* Cd2Zn2PbGeO8 in No. 25: PBEsol (remark: doubtful: the gap is so narrow that the bands may be crossed or inverted) calculated direct gap Eg,dir 0.058 eV
* TaSiC2 in P3m1, P3m1 order with 38% unlike pairs: RPBE (remark: doubtful: it includes the strain energy of another functional's geometry) formation energy from the elements 0.0 eV per atom
* Sc2In2AlN5 in No. 160, +1.2% biaxial strain in the (0001) plane: PBEsol unit-cell parameter a 3.199 Å, unit-cell parameter c 38.44 Å, crystal density 6.091 g cm⁻³, average distance from each atom to its closest neighbor 2.226 Å, shortest bond length from In to its first coordination sphere 2.293 Å, distance from indium to the furthest atom in its first coordination sphere 2.334 Å
* Rb3PBr6 in Fm-3m: PBE calculated direct gap Eg,dir 2.539 eV
* Sr4Fe6WO16 in No. 42: PBE+U largest local magnetic moment (spin contribution) 4.200 μB
* α-lead(II) fluoride in No. 62: HSE06 calculated direct gap Eg,dir 5.867 eV; vs measured: PbF2 (CaF2 type, Fm-3m): band gap 5.0 eV (approximate)
* Ge3C in P-3m1: LDA average DOS within approximately ±0.2 eV of the Fermi level 0.286 states/eV per atom
* α-cobalt in No. 194, +3.6% biaxial strain in the (0001) plane: PBEsol average volume per atom 11 Å3/atom; vs measured: unstrained Co (P63/mmc): volume 11.07 Å³/atom (diffraction)
* germanium nitride (Ge3N4) in No. 220: PBE+D3 (remark: doubtful: it includes the strain energy of another functional's geometry) relative energy vs. the P31c polymorph 39.27 meV/atom
* Pb3CdSeTe3 in No. 47: GFN1-xTB (tight binding) (remark: without LO-TO splitting) top zone-centre optical mode 166 1/cm
* GeSi2N4 in P21/m, +3% biaxial strain in the (001) plane, other dimensions held: PBEsol (remark: doubtful) strain energy 30.36 meV/atom
* RbFeTe2 in No. 15, +1.5% biaxial strain in the (100) plane: HSE06 calculated direct gap Eg,dir 1.522 eV, largest local magnetic moment (spin contribution) 3.574 μB
* ScInB2O6 in No. 148, +1.2% uniaxial strain along [1-100]: PBEsol calculated direct gap Eg,dir 4.298 eV
* KLaAu4O8 in I-4: MACE-MPA-0+D3(BJ) (machine-learned potential) single-crystal elastic constant C44 37.56 GPa, Poisson's ratio νH in the Hill approximation 0.327, speed of sound (longitudinal, polycrystalline) 3.895 km s⁻¹, transverse wave speed cT in a polycrystalline solid 1.976 km s⁻¹, Debye temperature (elastic) 271.6 K
* rutile tin dioxide in No. 136, +3% biaxial strain in the (001) plane: PBE strain energy 17.25 meV/atom, mean in-plane stress σ∥ (positive = tensile) 7.006 GPa
* Ag6ZnSn in No. 25, +2.4% biaxial strain in the (100) plane, other dimensions held: PBEsol average distance from each atom to its closest neighbor 2.883 Å, shortest bond length from Ag to its first coordination sphere 2.855 Å, distance from silver to the furthest atom in its first coordination sphere 3.113 Å
* δ-titanium nitride, +2% biaxial strain in the (001) plane: LDA average volume per atom 9 Å3/atom; vs measured: unstrained TiN (Fm-3m): volume 9.49 Å³/atom (diffraction)
* LuAgS2 in No. 141: PBE hole effective mass (harmonic mean over directions) 0.462 m_0
* CoNiAl2 in No. 123, at 12 GPa: LDA unit-cell parameter a 2.750 Å, unit-cell parameter c 5.585 Å, crystal density 6.748 g cm⁻³, average distance from each atom to its closest neighbor 2.389 Å, shortest bond length from Ni to its first coordination sphere 2.404 Å, distance from nickel to the furthest atom in its first coordination sphere 2.404 Å
* A15 vanadium-gallium in No. 223, spins ferromagnetic: WC magnetic moment 0.2 μ_B/atom
* Si2CO6 in C2, at 8 GPa: LDA average volume per atom 9 Å3/atom
* Ti2Si3C5 in P3m1: HSE03 calculated direct gap Eg,dir 1.651 eV
* FePtNi2 in No. 25: PBE average volume per atom 13 Å3/atom
* Cd4P6ICl in No. 5, +0.8% biaxial strain in the (010) plane: PBE electron effective mass 0.32 m_0
* Au3Se2 in No. 99: PBEsol crystal density 12.05 g cm⁻³, average distance from each atom to its closest neighbor 2.649 Å, unit-cell parameter a 4.052 Å, unit-cell parameter c 6.285 Å, average Au-site bond length (first coordination sphere) 2.849 Å
* hafnium monosulfide (HfS) in No. 225: PBE average DOS within approximately ±0.2 eV of the Fermi level 0.585 states/eV per atom, Fermi-surface average of vF 8.527 10⁵ m/s, arithmetic mean of the Voigt and Reuss shear moduli 47.65 GPa, VRH Young's modulus 129.2 GPa, relative energy vs. the P-6m2 polymorph 394.7 meV/atom, Poisson's ratio νH in the Hill approximation 0.356
* W2Se3Te, nanosheet: r2SCAN (remark: doubtful) conduction band minimum below the vacuum level 3.4 eV
* FeIn2 in No. 69: rSCAN (remark: doubtful: it includes the strain energy of another functional's geometry) formation energy from the elements 0.1 eV per atom
* YInGaN3 in C2/m, at 6 GPa: PBEsol average volume per atom 12 Å3/atom
* CoRuCu4 in No. 123: SevenNet-0 (machine-learned potential) (remark: doubtful: it relaxed to a cell whose proportions differ from the given one's by over 8%; without LO-TO splitting) top zone-centre optical mode 269 1/cm
* CuCNTe in No. 160: MACE-MPA-0 (machine-learned potential) minimum optical phonon frequency ω_min at the Γ point (imaginary modes negative) 69.58 1/cm
* lead sulfite (PbSO3) in No. 11, +2.25% biaxial strain in the (010) plane, other dimensions held: PBEsol hole effective mass (harmonic mean over directions) 3.668 m_0, strain energy 5.042 meV/atom, mean in-plane stress σ∥ (positive = tensile) 2.704 GPa